DFT results

| crystal | space group | case | method | remark | result | experiment |
|---|---|---|---|---|---|---|
| TiSOCl6 | P-1 | at a pressure of 1 GPa | rev-vdW-DF2 | - | electron effective mass 2.17 m_e | - |
| InGa3N3Sb | Cm | (001) biaxial strain, ε = -1.2% | AM05 | - | density of states within about 0.2 eV of the Fermi level 0.164 states/eV per atom; mean in-plane stress, positive in tension -0.986 GPa | - |
| TiGaCl6 | R-3 | - | SevenNet-0 (machine-learned potential) | - | shear modulus (Hill average) 17.55 GPa; Young's modulus (Hill average) 40.03 GPa; elastic constant C11 34.11 GPa; elastic constant C12 -0.21 GPa; elastic constant C13 14.14 GPa; elastic constant C33 58.26 GPa | - |
| TiSe2 | R-3m | at a pressure of 4 GPa | HSE06+D3(BJ) | - | density of states within about 0.2 eV of the Fermi level 0.130 states/eV per atom | - |
| AgAl4 | R-3m | -3.6% strain applied along the [1-100] axis | EAM (force field) | - | energy relative to the unstrained cell 6.478 meV/atom; uniaxial stress, positive in tension -3.520 GPa | - |
| AgCuSnTe3 | P21/m | +0.8% strain applied along the [100] axis | r²SCAN | - | density of states within about 0.4 eV of the Fermi level 0.451 states/eV per atom; energy relative to the unstrained cell 0.234 meV/atom; uniaxial stress, positive in tension 0.391 GPa | - |
| Sr2PdLi | P4/mmm | - | HSE06 | - | formation energy -0.33 eV/atom | - |
| ZrSnPtS6 | P3m1 | (0001) biaxial strain, ε = -0.5% | r2SCAN+D3(BJ) | - | electron effective mass 0.59 m_e | - |
| In2Hf2O7 | C2/m | - | PBEsol | - | onset of strong absorption (10 per μm) 4.307 eV; reflectance at 589 nm 12.40 %; refractive index at 589 nm 2.087; extinction coefficient at 589 nm 0.000; refractive index at 193 nm 2.195; extinction coefficient at 193 nm 0.754 | - |
| HgMgTe2 | R3m | - | LDA | - | volume 32.7 Å³/atom | - |
| WSe2 | P-6m2 | - | r2SCAN+rVV10 | - | volume 21.4 Å³/atom | WSe2 (P63/mmc): volume = 20.15 Å³/atom (diffraction) |
| ZnSiO3 | Pnma | cell parameters taken from ZnGeO3 | PBEsol | - | electron effective mass 0.24 m_e | - |
| Pt2In | I4/mmm | at 15 GPa | rVV10 | - | density of states within about 0.2 eV of the Fermi level 0.392 states/eV per atom; mean Fermi velocity 7.656 10⁵ m/s | - |
| bromide of Millon's base (Hg2NBr) | - | - | r²SCAN | - | formation energy 0.08 eV/atom | Hg2NBr (phase not stated): formation enthalpy = 15 kcal/mol, or 0.163 eV/atom |
| Ga2B2N3As | R3m | - | r2SCAN+rVV10 | - | formation energy -0.50 eV/atom | - |
| ZrSn2S6 | P-31c | - | HSE06+D3(BJ) | - | calculated band gap 1.42 eV | - |
| MoOF4 | C2/c | - | HISS | - | calculated band gap 6.43 eV | - |
| Cd2SeTe | P-4m2 | +3% strain applied along the [100] axis | Stillinger-Weber (force field) | without LO-TO splitting | highest zone-center phonon 240 cm-1 | - |
| MgIrRuCoC | Pmmm | - | MACE-MPA-0 (machine-learned potential) | - | volume 12.5 Å³/atom | - |
| Cu2Bi2ZrO4Se2 | I4/mmm | - | WC | doubtful: it includes the strain energy of another functional's geometry | formation energy -1.41 eV/atom | - |
| Co2Cu3Pt3 | Pm | - | PBEsol | - | formation energy -0.01 eV/atom | - |
| Al2Zr2TeSe | P4mm | +2% biaxial strain in the (110) plane, other dimensions held | PBEsol | - | density of states within about 0.2 eV of the Fermi level 0.724 states/eV per atom; energy relative to the unstrained cell 9.407 meV/atom; mean in-plane stress, positive in tension 3.284 GPa | - |
| Ru6CoNi3 | P4mm | (001) biaxial strain, ε = -2.4% | PBEsol | - | calculated band gap 0.00 eV | - |
| SnSe | P21/m | - | AFQMC | - | cohesive energy 3.478 eV/atom | SnSe (Pnma): cohesive energy = 619 kJ/mol (heats of formation) |